Computed values

Q: What does DFT-PBEsol give for Ca2Al2Ga2SnGe (#65) (1/1 superlattice)?
A: The density of states within about 0.4 eV of the Fermi level is 0.425 states/eV per atom.

Task: estimate the MACE-MPA-0 (machine-learned potential) result for CoIn2 (I4/mcm).
Answer: volume 18.9 Å³ per atom
Experimentally, CoIn2 (Fddd) has a volume of 18.46 Å³/atom (diffraction).

Task: estimate the DFT-PBEsol result for Y3PdZn2 (#123).
Answer: volume 21.4 Å³ per atom

Q: What does DFT-HSE06 give for CaMgGeSiN4 (#1) (2/2 superlattice)?
A: The theoretical band gap is 4.30 eV.

Q: What does mBEEF give for ScNi4Au (F-43m)?
A: The theoretical band gap is 0.00 eV.

Task: estimate the DFT-HSE06 result for WGe2 (I4/mmm).
Answer: density of states within about 0.4 eV of the Fermi level 0.144 states/eV per atom

Task: estimate the DFT-r2SCAN result for Pd6SnPb (#225) (1/1 superlattice).
Answer: density 12.18 g/cm³, mean distance to the nearest neighbour 2.854 Å, lattice constant a 8.073 Å, mean distance from Sn to its 12 nearest neighbours 2.854 Å and mean distance from Pb to its 12 nearest neighbours 2.854 Å

Q: What does DFT-HSE06 give for TlAgS (#129)?
A: The theoretical band gap is 1.31 eV.

Q: What does DFT-PBEsol give for Cr6CoRh (#115) (2/2 superlattice)?
A: The formation energy is 0.05 eV per atom.

Task: estimate the DFT-HSE06 result for TaNbN2 (Pmma) (3 + 3 superlattice).
Answer: formation energy -1.24 eV per atom

Q: What does DFT-PBEsol give for Pt6SnPb (#225) (1/1 superlattice)?
A: The volume is 16.5 Å³ per atom.

Task: estimate the DFT-PBEsol result for Zr2Ir4SnSi (Amm2) (1 + 1 superlattice).
Answer: formation energy -0.67 eV per atom

Q: What does WC give for V5Pd (#123)?
A: The reflectance at 589 nm is 59.83 %, the refractive index at 589 nm is 3.289, the extinction coefficient at 589 nm is 3.789, the refractive index at 193 nm is 1.008 and the extinction coefficient at 193 nm is 2.352.

Task: estimate the DFT-r2SCAN result for MgY3C (Pm-3m).
Answer: formation energy -0.33 eV per atom

Task: estimate the DFT-HSE06 result for TiTaBi (#129) (remark: doubtful: the average over energy may be far from the value at the Fermi level itself, and can even change the other way).
Answer: density of states within about 0.4 eV of the Fermi level 0.440 states/eV per atom

Q: What does DFT-PBEsol give for HfZrFeNi (Amm2)?
A: The density of states within about 0.4 eV of the Fermi level is 0.931 states/eV per atom.

Q: What does PET-OMAD-S (machine-learned potential) give for Cd2SiGeN4 (#17) (2/2 superlattice)?
A: The volume is 12.4 Å³ per atom.

Task: estimate the HSE12 result for PtPdFe3 (I4mm).
Answer: density of states within about 0.4 eV of the Fermi level 0.391 states/eV per atom, spin polarisation near the Fermi level -52.57 % and largest spin moment on one atom 3.402 μB

Q: What does TASK give for Pt2SnGeO2 (#7) (1/1 superlattice)?
A: The theoretical band gap is 1.15 eV.

Task: estimate the DFT-PBEsol result for Cu3Ag3Al2 (#25) (1/1 superlattice).
Answer: formation energy -0.08 eV per atom

Q: What does HSE06+BSE give for Sr2GaNbO6 (#225)?
A: The binding energy of the lowest direct exciton is 0.821 eV and the refractive index at 589 nm with excitons is 2.195.

Q: What does HSE12s give for CdHgSe2 (#123) (1/1 superlattice)?
A: The density of states within about 0.4 eV of the Fermi level is 0.202 states/eV per atom.

Q: What does SevenNet-0 (machine-learned potential) give for Sc6SiGeS4 (#47) (1/1 superlattice)?
A: The shear modulus (Hill average) is 30.95 GPa, the Young's modulus (Hill average) is 82.54 GPa, the Poisson's ratio (Hill average) is 0.334, the longitudinal speed of sound in a polycrystal is 5.828 km/s, the transverse speed of sound in a polycrystal is 2.913 km/s and the elastic Debye temperature is 365.1 K.

Q: What does PET-OMat-S (machine-learned potential) give for V2Ru3Ge2 (#160)?
A: The bulk modulus is 208 GPa.

Q: What does PET-OMAD-S (machine-learned potential) give for Y3ZrIr2Rh2 (P4/mmm) (4 + 4 superlattice)?
A: The volume is 18.9 Å³ per atom.

Task: estimate the mBEEF result for Ag2SiTeSe2 (Cmc21).
Answer: median energy of the optical transitions 4.506 eV

Task: estimate the PET-MAD-S 1.6 (machine-learned potential) result for Hf6Ge2N (P-31m).
Answer: shear modulus (Hill average) 48.07 GPa, Young's modulus (Hill average) 126.9 GPa, elastic constant C11 172.2 GPa, elastic constant C12 71.45 GPa, elastic constant C13 89.83 GPa and elastic constant C33 222.4 GPa

Task: estimate the r2SCAN+D3(BJ) result for VSe2 (#160) (remark: doubtful: the average over energy may be far from the value at the Fermi level itself, and can even change the other way).
Answer: density of states within about 0.4 eV of the Fermi level 0.478 states/eV per atom

Q: What does DFT-r2SCAN give for Nb6AlSb (#200) (1/1 superlattice)?
A: The volume is 17.9 Å³ per atom.

Task: estimate the B1WC result for ScN (P42/mnm).
Answer: median energy of the optical transitions 7.033 eV

Q: What does PBEsol+DMFT give for CoNi3Ge2 (#99)?
A: The largest lasting moment of a d shell in the paramagnet is 0.305 μB, the largest instantaneous moment of a d shell is 1.420 μB and the mass enhancement of the quasiparticles is 1.470.

Q: What does DFT-r2SCAN give for Ni3HgAlGa (#47) (2/2 superlattice)?
A: The volume is 13.0 Å³ per atom.